DFT results

When In_Sn in NaSnN (P63mc, No. 186) (1 in 8) is calculated with PBEsol, the net spin moment of the cell is 0.999 μB and the largest spin moment on one atom is 0.171 μB.

When PdNiTe4 (C2/m, No. 12) is calculated with PBE, the shortest distance between two atoms is 2.593 Å.

We ran PBEsol on an AlIn2Ga3As6(10-10) slab (P31m, No. 157) (12.3 Å film) and found that its mean distance to the nearest neighbour is 2.475 Å, its distance between the film's outermost nuclei is 10.72 Å and its shortest distance between two atoms is 2.424 Å.

In the lab, WS2 (R3m) shows an electron affinity of 3.62 eV (film, 1 layer, inverse photoemission with UPS). When an isolated sheet of 2H-tungsten disulphide (P63/mmc, No. 194) (5 layers) is calculated with rev-vdW-DF2, the electron affinity is 4.30 eV.

When a Ru2CoNi3Al6(0 1 0) slab (Cmmm, No. 65) (18.7 Å film) is calculated with PBE, the work function is 4.84 eV.

When Sn (I41/amd) is measured, the work function is 4.38 eV (average of many determinations). When a β-elemental tin(1 1 0) slab (I41/amd, No. 141) (12.6 Å film) is calculated with PBE, the work function is 4.32 eV.

In the lab, GaN (F-43m) shows a = 4.52 Å (β) and a density of 6.095 g/cm³ (zincblende). We ran PBE on zinc-blende gallium(III) nitride (F-43m, No. 216) and found that its lattice constant a is 4.547 Å, its density is 5.917 g/cm³, its mean distance to the nearest neighbour is 1.969 Å and its mean distance from Ga to its 4 nearest neighbours is 1.969 Å.

In experiments on the (110) surface of NiAl (Pm-3m), the work function is 4.81 eV (CsCl structure (B2), (110) face, photoemission low-energy cutoff). We ran optB86b-vdW on a B2 nickel monoaluminide(1 1 0) slab (12.3 Å film) and found that its work function is 4.92 eV.